Simulation summary

AM05 run on vuorelainenite (MnV₂O₄) finished: cell volume per atom = 10.4 A^3/atom [experimental value: volume = 11.04 Å³/atom (diffraction)]
r²SCAN run on BaV₂O₆·H₂O [P2₁2₁2₁, no. 19] finished: calculated minimum direct energy gap = 3.57 eV
BEEF-vdW run on Co1 Pt3 [Pm3̄m, no. 221] finished: total magnetic moment per atom = 0.79 μ_B/atom [experimental value: saturation moment per atom = 0.7 μB]
BLYP run on sulvanite Cu₃VS₄ (remark: the highest of several) finished: long-wavelength LO phonon frequency ω_LO = 425 cm^-1
revPBE+D3 run on α-Ta finished: elastic constant C33 = 290 GPa, elastic constant C44 = 87.5 GPa, elastic constant C66 = 87.5 GPa [experimental value: C44 = 81.82 GPa (single crystal, 300 K)]
MS2 run on F1 Li1 finished: calculated band gap E_g = 9.79 eV [experimental value: band gap = 13.6 eV (NaCl structure)]
revPBE run on Au2 Ho1 [I4/mmm, no. 139] finished: enthalpy of formation = -0.88 eV atom⁻¹
vdW-DF-cx run on β-pyrochlore KOs₂O₆ finished: cell volume per atom = 14.4 A^3/atom [experimental value: volume = 14.25 Å³/atom (diffraction)]
HSEsol run on spinel CoCr2O4 [Fd-3m] finished: spin moment at the Co site = 2.47 μ_B, spin moment at the Cr site = 2.44 μ_B
GGA-PBE run on Ba1 S2 Sn1 [P2₁/c, no. 14] finished: a = 6.173 Å, length of lattice vector b = 12.496 Å, cell parameter along the c axis = 6.328 Å, interaxial angle β = 94.80 deg [experimental value: a = 6.092, b = 12.162, c = 6.246 Å (monoclinic, P21/c setting, powder XRD, on the paper's own axes)]
vdW-DF-cx run on I1 Li1 [Fm3̄m, no. 225] finished: enthalpy of formation = -1.25 eV atom⁻¹ [experimental value: formation enthalpy = -64.6 kcal/mol (NaCl type, 298 K)]
HSEsol run on tetragonal CsPb₂Br₅ finished: K_0 = 15 GPa [experimental value: bulk modulus = 11.5 GPa (tetragonal layered, high-pressure diffraction)]
r2SCAN+U run on β-FeSO₄ finished: spin moment at the Fe site = 3.44 μ_B [experimental value: FeSO4 (orthorhombic, Cmcm): ordered moment = 4.1 μB (for Fe, 4.2 K)]
PBE+D3 run on cubic HgTe [F4̄3m, no. 216] finished: a = 6.545 Å [experimental value: a = 6.461 Å (zinc-blende)]
r2SCANh run on paramelaconite (Cu₄O₃) finished: enthalpy of formation = -0.70 eV atom⁻¹
HSE run on inverse spinel MgFe₂O₄ [Imma, no. 74], DFT+U geometry obtained with the r2SCAN functional (remark: on the structure from r²SCAN+U, of the electrons alone, at long wavelengths) finished: optical refractive index = 2.16, birefringence δ = 0.0628 [experimental value: MgFe2O4 (spinel, Fd-3m): refractive index = 2.38 (at 589 nm)]
GGA-PBEsol run on B4 Li2 O7 [I4₁cd, no. 110] (remark: of the electrons alone, at long wavelengths) finished: optical refractive index = 1.62, birefringence δ = 0.0587 [experimental value: refractive index = 1.552 (at 633 nm, along c), size of the birefringence = 0.055 (at 1014 nm)]
HSE run on beta-Bi₂Mo₂O₉ finished: calculated band gap E_g = 4.01 eV [experimental value: optical gap = 2.7 eV (direct transition assumed, diffuse reflectance Tauc plot)]
RPBE run on wurtzite CdSe [P6₃mc, no. 186] finished: highest phonon frequency as q → 0 including the nonanalytic term = 183 cm^-1 [experimental value: zone-centre LO phonon = 26.3 meV]
MS2 run on Cs2SnI6 [Fm-3m] finished: enthalpy of formation = -0.98 eV atom⁻¹
MACE-MPA-0 (a learned potential that was trained on PBE), at its own relaxed structure and not DFT's run on Au3 Ho1 [Pmmn, no. 59] finished: enthalpy of formation = -0.72 eV atom⁻¹
HSE run on Cr3 Si1 [Pm3̄n, no. 223] finished: calculated band gap E_g = 0.00 eV [experimental value: band gap = 0 eV (A15, metallic, no gap)]
GGA-PBE run on CoCO3 [R-3c] finished: cell parameter along the c axis = 15.039 Å [experimental value: a = 4.658, c = 14.958 Å (calcite type (cobalticalcite), 299 K, X-ray diffraction)]
PBE+D3 run on defect chalcopyrite HgGa₂S₄ [I4̄, no. 82] finished: a = 5.525 Å, cell parameter along the c axis = 10.263 Å [experimental value: a = 5.507, c = 10.23 Å (tetragonal)]
r2SCAN+rVV10 run on Sr2CuO2Cl2 [I4/mmm] finished: cell volume per atom = 17.3 A^3/atom [experimental value: volume = 17.63 Å³/atom (diffraction)]
GGA-PBE run on B3 K1 O5 [P2₁/c, no. 14] finished: enthalpy of formation = -2.42 eV atom⁻¹ [experimental value: K2B6O10 (phase not stated): formation enthalpy = -1107.4 kcal/mol (polycrystal, 298 K, solution calorimetry)]
GGA-PBEsol run on rock-salt RbF [Fm3̄m, no. 225] finished: highest phonon frequency as q → 0 including the nonanalytic term = 265 cm^-1, long-wavelength LO phonon frequency ω_LO = 265 cm^-1 [experimental value: zone-centre LO phonon = 286 cm⁻¹ (infrared reflectivity oscillator fit)]
HSE run on β-K3AlF6 [I4/m] finished: cell volume per atom = 15.5 A^3/atom
RPBE run on Au1 Ge1 Y1 [P6₃mc, no. 186] finished: longitudinal wave velocity v_l = 3.94 km s⁻¹, transverse elastic wave velocity = 2.16 km s⁻¹, Θ_D = 256 K [experimental value: Debye temperature = 289 K (calorimetric, T^3 term of the low-temperature specific heat)]
BLYP run on Magnéli phase V₄O₇ finished: total magnetic moment per atom = 0.55 μ_B/atom
r²SCAN run on Tl4PbTe3 [I4/mcm] finished: enthalpy of formation = -0.41 eV atom⁻¹
LAK run on Ag1 I1 O3 [Pca2₁, no. 29] finished: enthalpy of formation = -0.47 eV atom⁻¹ [experimental value: formation enthalpy = -0.3547 eV/atom (298 K)]